## Ca2 Ge2 Mg1 in P4/mbm
r²SCAN results
resistivity × mean free path (ρλ): 28.4 10⁻¹⁶ Ω m²
best-axis ρλ product: 18.9 10⁻¹⁶ Ω m²
worst-axis ρλ product: 37.8 10⁻¹⁶ Ω m²
charge-current spin polarization P_j (majority spin positive): 6 %

## Ba3 Ir1 O9 Sc2 in P-3m1
HSE06, on the structure from r²SCAN, of the electrons alone, at long wavelengths results
refractive index: 2.204
refractive index anisotropy (Δn): 0.067

## OsB4 (osmium tetraboride) in P42/nmc
r²SCAN results
magnetic moment per atom: 0.00 μ_B/atom

## Ca5 N6 Si2 in C2/m
r²SCAN results
atomic volume: 14.1 Å^3/atom
experiment: volume 14.34 Å³/atom (293 K, diffraction)

## B1 Co1 V1(11-21) slab in P-62m
PBEsol results
specific surface energy: 3.19 J m⁻²

## Pb1 S2 Sn1 in Pmc21
r²SCAN+rVV10, averaged at 300 K results
⟨m_h*⟩: 0.54 m_0

## Ag2GeO3 (silver metagermanate) in P212121, temperature: 300
Boltzmann equation in the hybrid HSE06 results
orientationally averaged κ_ph at room temperature from the BTE with HSE06 force constants: 1.17 W/(m·K)
κ_L along the lowest-κ direction at room temperature (HSE06, BTE): 0.89 W/(m·K)
lattice thermal conductivity anisotropy ratio κ_max/κ_min at room temperature (BTE, HSE06): 1.58
mode-averaged relative phonon linewidth ⟨Γ/ω⟩ (HSE06 + BTE, 300 K): 4.88 %
off-diagonal share of the lattice thermal conductivity at room temperature in an HSE06 BTE calculation: 31.96 %

## Al2CO in Pmc21
DD-r²SCANH results
minimum direct energy gap less the fundamental gap with the dielectric-dependent hybrid DD-r²SCANH: 0.03 eV